Computed values

Ti2V4O9 in P-3c1; r2SCAN+U+rVV10; largest atomic moment 1.83 μB; magnetisation 0.00 T; lead of parallel spins over the best other order -86 meV per magnetic atom
Sr3Fe3NbSi2O14 in P321; HSE06 (remark: the magnetic order is undecided); largest atomic moment 3.85 μB; magnetisation 0.19 T; lead of parallel spins over the best other order -19 meV per magnetic atom [observed: ordered moment 3.87 μB (for Fe, 1.8 K, neutron powder diffraction)]
4H-BaRhO3; r2SCAN; largest atomic moment 0.53 μB; magnetisation 0.17 T; size of the spin polarisation at Fermi level 98 %; lead of parallel spins over the best other order 17 meV per magnetic atom
VS4I in P-1; r2SCAN; largest atomic moment 0.74 μB; magnetisation 0.00 T; size of the spin polarisation at Fermi level 0.00 %; lead of parallel spins over the best other order -39 meV per magnetic atom